crystal	symmetry	case	lab value	functional	remark	result
palladium (Pd)	-	-	shear modulus 46.1 GPa (fcc), Young's modulus 112 GPa (fcc, 298 K), C11 227.1 GPa (cubic, single crystal), C12 176.1 GPa (fcc, 0 K)	DFT-PBE	-	N(E) within ~0.2 eV of E_F 2.249 states/eV per atom; mean carrier speed at the Fermi energy 2.744 10⁵ m/s; shear modulus (VRH average) 43.29 GPa; Young's modulus (Voigt–Reuss–Hill average) 119.6 GPa; elastic tensor component C11 200.7 GPa; elastic tensor component C12 152.1 GPa
trigonal MnMoP₂	P3̄m1	-	-	revPBE	-	N(E) within ~0.2 eV of E_F 0.525 states/eV per atom; mean carrier speed at the Fermi energy 3.769 10⁵ m/s; spin polarization P close to the Fermi level -0.14 %; maximum local spin moment 1.765 μ_B
SiGe	P3m1	-	-	DFT-PBE	-	V/N 22 Å^3/atom
WTiS₂Se₂	-	two-dimensional structure	-	PBEsol+SOC	doubtful	WF 5.2 eV
rhombohedral ordered Si₀.₅Sn₀.₅	R3m	-	-	DFT (r2SCAN)	-	N(E) within ~0.4 eV of E_F 0.121 states/eV per atom
TiCrN2	P3m1	-	-	DFT-PBE	-	formation energy -0.8 eV per atom
rock-salt aluminium arsenide	Fm3̄m	-	AlAs (F-43m): volume 22.67 Å³/atom (diffraction)	DFT (LDA)	-	V/N 18 Å^3/atom
trigonal In₆N₂As₃Sb	P3m1	[112̄0] axis strained uniaxially by -3%	-	LAK	-	V/N 26 Å^3/atom
tetragonal Ag₃Co₃Fe₂	P4mm	[100] axis strained uniaxially by +1.2%	-	DFT-PBE	-	V/N 14 Å^3/atom
trigonal In₂AlGa₃N₆	P31m	[11̄00] axis strained uniaxially by -1.5%	-	PW91	-	harmonic average of the effective mass of holes over crystal directions 0.386 mₑ
rhombohedral barium titanium oxide	-	-1.5% (0001) biaxial strain	unstrained BaTiO3 (tetragonal, P4mm): smallest direct gap 3.05 eV (single crystal, 298 K, from k^2 extrapolation, optical absorption edge)	GW (G0W0@PBE)	-	calculated minimum direct energy gap 4.520 eV
trigonal ordered Mg₀.₂₅Zn₀.₇₅O	P3m1	+1.5% (0001) biaxial strain	-	DFT-PBE	-	V/N 13 Å^3/atom
orthorhombic Sn₂AlCr₂	Cmce	-	-	DFT-PBE	-	a-axis lattice constant 5.640 Å; b lattice parameter 18.47 Å; c 6.729 Å
antiperovskite AlMn₃N	-	-	-	DFT-PBEsol	-	magnetization M 0.5 μB per atom
orthorhombic MoCr₂N₃	Immm	-	-	DFT-PBE	-	N(E) within ~0.2 eV of E_F 0.397 states/eV per atom; spin polarization P close to the Fermi level -7.22 %; maximum local spin moment 2.481 μ_B
NbSSe	-	two-dimensional structure	-	DFT-PBEsol	doubtful	WF 5.7 eV
AuCuSnBi	P3m1	-	-	DFT-PBEsol	-	N(E) within ~0.2 eV of E_F 0.435 states/eV per atom; unscreened plasma energy averaged over polarisation directions 7.496 eV; ω_p (basal plane) 7.909 eV; Drude plasma frequency for light polarized along c 6.593 eV; orientation-averaged ρλ product 9.726 10⁻¹⁶ Ω m²; (ρλ)_ab 8.853 10⁻¹⁶ Ω m²
trigonal Ti₄ZrHfN₆	P3m1	-	-	PET-OMat-S (machine-learned potential)	-	V/N 10 Å^3/atom
hexagonal CuAl	P6₃/mmc	using the SnCu cell parameters	-	PW91	-	N(E) within ~0.2 eV of E_F 0.533 states/eV per atom; mean carrier speed at the Fermi energy 8.657 10⁵ m/s
Li4CuF5	R-3m	-	-	DFT-PBE	-	formation energy -2.5 eV per atom
hexagonal MoAsBr	P6̄m2	-	-	TPSS	-	N(E) within ~0.2 eV of E_F 0.891 states/eV per atom
hexagonal MoSnS₂Se₂	P6̄m2	+3% (0001) biaxial strain	-	DFT (LDA)	-	V/N 21 Å^3/atom
gaspéite (nickel(II) carbonate)	-	-	-	PBE0	not the ground state	calculated bandgap energy 5.6 eV
rhombohedral Ge₂BiSbS₅	R3m	-	-	rev-vdW-DF2	-	V/N 23 Å^3/atom